Simulation summary

B19 WIr [Pmma]; DFT-PBEsol; average volume per atom 15 Å3/atom [expt.: volume 14.78 Å³/atom (diffraction)]
NbTa2C2 [R-3m, rhombohedral], using the NbV2C2 cell parameters; HISS; D(E) averaged from about 0.2 eV below to about 0.2 eV above E_F 0.174 states/eV per atom
Ta3Hg [Pm-3n, cubic]; DFT-r2SCAN; D(E) averaged from about 0.2 eV below to about 0.2 eV above E_F 1.523 states/eV per atom
RbLiZnF6 [P312, trigonal]; DFT-HSE06; average volume per atom 16 Å3/atom
YNbO4 [C2/m, monoclinic]; DFT-PBEsol (remark: without LO-TO splitting); top zone-centre optical mode 840 cm⁻¹ [expt.: YNbO4 (M fergusonite (monoclinic), C2/c): highest zone-centre phonon 815 cm⁻¹ (powder, Raman-active modes only, Raman spectroscopy)]
RhBiS [P2_13, cubic]; DFT-r2SCAN; theoretical smallest valence-to-conduction band gap at the same k-point 0.954 eV
RuGa2 [Fddd], at 4.5 GPa; PET-OMat-S (machine-learned potential) (remark: without LO-TO splitting); top zone-centre optical mode 288 cm⁻¹
ordered Hg0.25Cd0.75O [Pmmm, orthorhombic], +1.5% [010] uniaxial strain; WC; theoretical bandgap 0.0 eV
ordered Cd0.5Hg0.5Se [Cm, monoclinic]; SevenNet-0+D3(BJ) (machine-learned potential); ω_max(Γ) of the simulation cell 177.7 cm⁻¹; enthalpy of mixing ΔH_mix from the P63mc end members CdSe and HgSe 6.650 meV atom⁻¹
LiPtH [P4/mmm, tetragonal]; DFT-r2SCAN; density 11.07 g cm⁻³; average nearest-neighbour interatomic distance 1.967 Å; cell parameter a 2.775 Å; cell length c 3.956 Å; ⟨d⟩ from the Pt site to its 4 NNs 1.962 Å
Sc3SiO [Pm-3m]; DFT-PBEsol; D(E) averaged from about 0.4 eV below to about 0.4 eV above E_F 0.851 states/eV per atom; ω_max(Γ) of the simulation cell 543.0 cm⁻¹
NbP [I4_1md, tetragonal]; PET-OMAD-S (machine-learned potential); bulk modulus 178 GPa [expt.: bulk modulus 207 GPa (synchrotron XRD in a diamond anvil cell)]
GeSbSe3 [R3m, rhombohedral]; HSE03+SOC; theoretical bandgap 0.0 eV
Nb4CN3 [P-3m1]; DFT-PBEsol; D(E) averaged from about 0.2 eV below to about 0.2 eV above E_F 0.303 states/eV per atom; G_VRH 199.6 GPa; Hill-averaged Young's modulus 499.0 GPa; elastic tensor component C11 607.3 GPa; elastic tensor component C12 209.4 GPa; elastic tensor component C13 172.8 GPa
ZnIn2 [I4/mcm, tetragonal]; DFT-HSE06; D(E) averaged from about 0.2 eV below to about 0.2 eV above E_F 0.369 states/eV per atom
cubic BaZrO3 [Pm-3m]; vdW-DF3-opt1; theoretical bandgap 3.2 eV [expt.: band gap 4.8 eV (cubic perovskite, powder, UV-visible spectroscopy)]